DFT results

At the r²SCAN level, As3Ca2Ge2P (C2) shows a net spin moment of 0.00 μB per atom.
According to r²SCAN+U, perovskite GdMnO3 has a net spin moment of 0.60 μB per atom.
At the r²SCAN level, the scandium ruthenium germanide Sc4Ru7Ge6 (Im-3m) shows a net spin moment of 0.00 μB per atom.
At the r²SCAN level, TmPt7Sn2 (I4/mmm) (remark: 4f moments left out) shows a net spin moment of 0.00 μB per atom.
According to r²SCAN, Y2Si2O7 (P21/m) has a net spin moment of 0.00 μB per atom.
According to HSEsol, the strontium tin nitride Sr4SnN4 (P-1) has a net spin moment of 0.00 μB per atom.
According to r²SCAN, SSc2Si (Cmcm) has a net spin moment of 0.00 μB per atom.
According to r²SCAN+U+rVV10, Ba2CoGe2O7 (P-421m) has a net spin moment of 0.00 μB per atom. In the lab, it shows a saturation moment per atom of 0.2583 μB (in a saturating field, along c, 0.5 K, pulsed-field magnetization).